DFT results

Q: What does MACE-MPA-0 (machine-learned potential) give for a neutral Pd vacancy (8-fold site) in Sr3Pd4Bi2Sb2 (P-3m1) (44-atom cell, from the pure elements)?
A: The defect formation energy is 0.4 eV.

Q: What does DFT (LDA) give for AgCuAl (I4mm)?
A: The density of states within about 0.2 eV of the Fermi level is 0.231 states/eV per atom and the mean Fermi velocity is 10.83 10⁵ m/s.

Q: What does DFT-HSE06 give for a SiTe4Tl2Zn(100) slab (I-42m, tetragonal) (4.2 Å thick film)?
A: The calculated smallest direct gap is 1.234 eV.

Task: estimate the DFT-PBEsol result for a Sc2Si3(100) slab (Fdd2, orthorhombic) (4.5 Å thick film).
Answer: surface energy 1.3 J/m²

Task: estimate the DFT-PBEsol result for a LaMgNO(100) slab (Pca21, orthorhombic) (14.2 Å thick film).
Answer: surface energy 0.8 J/m²

Q: What does r2SCAN+D4 give for AlAu (P4/nmm, tetragonal)?
A: The density of states within about 0.2 eV of the Fermi level is 0.263 states/eV per atom and the mean Fermi velocity is 8.399 10⁵ m/s.

Q: What does DFT-HSE06 give for C2In2VZr3 (P3m1, trigonal) (remark: doubtful: a missing or small moment may come from starting with too little spin, or none)?
A: The density of states within about 0.4 eV of the Fermi level is 0.307 states/eV per atom.

Q: What does DFT-HSE06 give for C2InNb4P (P-6m2, hexagonal)?
A: The density of states within about 0.2 eV of the Fermi level is 0.370 states/eV per atom.

Task: estimate the DFT-r2SCAN result for a neutral P-site vacancy (next to 3 B) in B3Ga2P5 (Imm2, orthorhombic) (30-atom simulation cell, with respect to the elemental phases).
Answer: defect formation energy 3.3 eV

Task: estimate the DFT-r2SCAN result for the (10-10) surface of AuBi2Sb (R-3m) (7.4 Å film).
Answer: surface energy 0.4 J/m²

Task: estimate the MACE-MPA-0 (machine-learned potential) result for FePdRhZn (F-43m, cubic).
Answer: shear modulus (Hill average) 38.89 GPa, Young's modulus (Hill average) 108.9 GPa, elastic constant C11 193.5 GPa, elastic constant C12 177.5 GPa, elastic constant C44 94.61 GPa and Poisson's ratio (Hill average) 0.401

Task: estimate the DFT-PBEsol result for CdPb2Te3 (Immm, orthorhombic).
Answer: bulk modulus 47 GPa

Q: What does HISS give for an ultrathin sheet of NbS2 (R3m, rhombohedral) (4 monolayers)?
A: The work function is 5.5 eV.

Q: What does SOGGA give for a CaCuSn(100) slab (P4/nmm, tetragonal) (11.1 Å thick film) (remark: doubtful: it includes the strain energy of another functional's geometry)?
A: The surface energy is 0.9 J/m².

Task: estimate the HISS+SOC result for an ordered In0.75Ga0.25As(11-20) slab (P3m1, trigonal) (4.2 Å thick film).
Answer: calculated smallest direct gap 2.617 eV
Measurements on bulk In0.75Ga0.25As (alloy, F-43m) find a band gap of 0.57 eV (12 K, band-to-band photoluminescence peak).

Task: estimate the PBEsol+DMFT result for a Zr-for-La substitution (18-fold site) in BCo4La (P6/mmm, hexagonal) (1 in every 6 substituted).
Answer: largest lasting moment of a d shell in the paramagnet 1.068 μB and largest instantaneous moment of a d shell 1.671 μB

Q: What does TM give for a GeIKO6(11-20) slab (P312, trigonal) (10.1 Å thick film)?
A: The electron affinity is 5.0 eV.

Q: What does DFT-r2SCAN give for a Co2LaZn5(010) slab (Immm, orthorhombic) (3.6 Å thick film)?
A: The surface energy is 1.3 J/m².

Task: estimate the HISS result for Ga substituting for Al (site 3 of 3) in La2Au3Al4Ge (C222) (1 in 12).
Answer: density of states within about 0.4 eV of the Fermi level 0.298 states/eV per atom

Task: estimate the HSEsol result for an In3Rh2(0001) slab (P-3m1, trigonal) (5.5 Å thick film).
Answer: work function 4.5 eV

Q: What does DFT-PBEsol give for a Pt-for-Rh substitution (site 2 of 2) in Co7Rh2Ru3 (P3m1, trigonal) (12.5% Pt substitution)?
A: The lattice constant a is 2.603 Å, the lattice constant c is 24.26 Å, the mean distance from the doped site to its 12 nearest neighbours is 2.597 Å and the change in volume per atom is 0.350 %.

Q: What does r2SCAN+D3(BJ) give for an ultrathin sheet of InSSbTe2 (Pm, monoclinic) (2 monolayers)?
A: The calculated smallest direct gap is 0.461 eV.

Q: What does HSE06+D3(BJ) give for a neutral Se-site vacancy (next to 3 Hf) in HfS2Se2Ta (P3m1, trigonal) (24-atom supercell)?
A: The density of states within about 0.4 eV of the Fermi level is 0.365 states/eV per atom.

Q: What does MACE-MPA-0 (machine-learned potential) give for BaAlP2O8 (P-3m1)?
A: The energy of formation is -2.7 eV per atom.

Q: What does DFT (LDA) give for Fe substituting for Cu in ScCoCuSn (F-43m) (1 in 8) (remark: doubtful: it includes the strain energy of another functional's geometry)?
A: The substitution energy is -0.3 eV.

Task: estimate the HSE03+SOC result for AuMoZr2 (P4/mmm, tetragonal).
Answer: calculated band gap 0.0 eV

Q: What does vdW-DF2 give for a Zn-for-Al substitution in AlIn2Sb3 (Cmc21, orthorhombic) (1 in every 4 substituted) (remark: doubtful: it includes the strain energy of another functional's geometry)?
A: The substitution energy is 0.2 eV.

Task: estimate the DFT-r2SCAN result for CuAg (Pmma).
Answer: density of states within about 0.4 eV of the Fermi level 0.306 states/eV per atom and energy of mixing from Ag and Cu in the P63/mmc structure 113.0 meV/atom

Task: estimate the DFT-r2SCAN result for a neutral Rh-on-Ru antisite in RuRhTe4 (P21/c) (24-atom cell, from the pure elements).
Answer: defect formation energy -0.1 eV

Q: What does HISS give for a BiCaMg2P(11-20) slab (P3m1, trigonal) (4.5 Å thick film)?
A: The calculated smallest direct gap is 2.003 eV.

Task: estimate the DFT-PBEsol result for a neutral Al-site vacancy (site 1 of 2) in AgAl3Sc4 (Pmmm, orthorhombic) (32-atom supercell).
Answer: density of states within about 0.4 eV of the Fermi level 0.761 states/eV per atom

Task: estimate the r2SCAN+D3(BJ) result for a MoN3Y(010) slab (Pmc21, orthorhombic) (11.8 Å thick film).
Answer: surface energy 1.2 J/m²